With r2SCAN, we obtain for Heusler AlTiCu2 a bulk modulus B0 of 150 GPa.

Calculations on MgSnN2 in Pna21 with r2SCAN shifted to the HSE06 gap yield an index of refraction along a at a wavelength of 589 nm of 2.44, a n (E ∥ b, λ = 589 nm) of 2.41 and a c-axis refractive index at 589 nm of 2.49.

Calculations on SnPd2S3 in #164 with r2SCAN yield a logarithmic volume derivative of the magnetic moment of 4.00 and a hydrostatic bulk modulus of 52.5 GPa.

Calculations on AuAgLa2Ge2 in #156 with r2SCAN yield an interband imaginary permittivity ε″ at 3 eV of 12 and an interband imaginary permittivity ε″ at 5 eV of 8.5.

Calculations on CrS2O8 in #1 with r2SCAN+U yield a bulk modulus B0 of 46 GPa.

With r2SCAN, we obtain for hcp Ni a m(Ni) of 0.79 μ_B. When Ni (Fm-3m) is measured, the ordered moment is 0.62 μB (for Ni, neutron scattering).

Calculations on IrFe4Ti5 in #123 with r2SCAN (remark: metallic, and in good metals electrons carry most of the heat) yield a K/G of 1.21, a longitudinal wave speed cL of 4.85 km s⁻¹, a transverse sound velocity of 3.04 km s⁻¹, an average elastic wave velocity vm of 3.35 km s⁻¹, a θD of 417 K and a κ_min of 1.1 W/mK.

With r2SCAN+rVV10, we obtain for MnCe3K3S8 in #166 a Vzz(K) of -1.80 ×10²¹ V/m², a K-site field-gradient asymmetry parameter of 0.33, a magnitude of e²qQ/h at the K site of 2.63 MHz, a highest K NQR frequency of 1.34 MHz, a Vzz(Mn) of 1.26 ×10²¹ V/m² and a Mn-site field-gradient asymmetry parameter of 0.01.

With r2SCAN, we obtain for Zn3Au4AgLa2 in #115 a n(Au 5d) per atom summed over filled states of 9.7, a centroid of the occupied Au 5d PDOS (EF = 0) of -4.89 eV, a n(Zn 3d) per atom summed over filled states of 10 and a centroid of the occupied Zn 3d PDOS (EF = 0) of -7.51 eV.

With r2SCAN, we obtain for Pd5TeSe8 in #8 an unscreened plasma frequency of 2.03 eV, a r.m.s. Fermi speed of 2.77 ×10⁵ m/s, an interconnect figure of merit ρλ of 35.4 ×10⁻¹⁶ Ω m², a smallest principal plasma frequency of 1.40 eV, a highest plasma frequency ωp in any direction of 2.70 eV and a resistivity–mean free path product along the best axis of 21.4 ×10⁻¹⁶ Ω m².

Calculations on AlMoV in #63 with r2SCAN yield a 450 nm reflectance of 56 %, a 550 nm reflectance of 55 %, a 633 nm reflectance of 56 % and a 650 nm reflectance of 56 %.

With r2SCAN, we obtain for alpha-BaSnP2O8 a dE_g/dP of 73.8 meV/GPa, a calculated change in band gap per unit volumetric strain of -4.31 eV, a calculated slope of the minimum direct gap vs. ln(V/V0) of -3.76 eV and a hydrostatic bulk modulus of 58.3 GPa.